Computed values

Within BLYP, SrCo4P3 (P4/mmm, tetragonal) (on the lattice of SrRh4P3) is found to have a calculated energy gap of 0.00 eV.

In the lab, SnS2 (P-3m1) shows a band gap of 2.2 eV (n-type). 2H-tin(IV) sulfide (P-3m1, trigonal) (+1.2% shear strain between [1-100] and [11-20]) was studied in r²SCAN0, where its calculated energy gap equals 3.26 eV.

CoCuIn (I4mm, tetragonal) (at 8 GPa) was studied in PBEsol+DMFT, where its calculated energy gap equals 0.00 eV.

Cr2AsTe6 (P-31m) was studied in r²SCAN+rVV10, where its calculated energy gap equals 0.00 eV.

Within PBEsol+DMFT, YRuPO (P4/nmm, tetragonal) (-0.5% biaxial strain in the (001) plane) is found to have a calculated energy gap of 0.00 eV.

C6H4BClF3PO2 (C2/c, monoclinic) was studied in HSE06+D3, where its calculated energy gap equals 4.32 eV.

Fe5Co6Ga (Cmmm) was studied in WC, where its calculated energy gap equals 0.00 eV.

Within HSE06, SrLa2SnO6 (R3, rhombohedral) (+2% biaxial strain in the (0001) plane, other dimensions held) is found to have a calculated energy gap of 4.84 eV.

Li4SiGeS6 (Cm, monoclinic) (+1.5% biaxial strain in the (001) plane) was studied in vdW-DF-cx, where its calculated energy gap equals 1.19 eV.

Within DD-RSH-CAM, BiSF (P63mc, hexagonal) is found to have a calculated energy gap of 2.56 eV.

beta-germanium(IV) nitride (+3.6% shear strain between [1-100] and [11-20]) was studied in r2SCAN, where its calculated energy gap equals 2.58 eV.

In the lab, CsCuBr3 (orthorhombic, face-sharing octahedral dimers, C2221) shows a band gap of 1.8 eV (powder, 300 K, diffuse reflectance UV-Vis). CsCuBr3 (I4/mmm) was studied in HSE06, where its calculated energy gap equals 0.52 eV.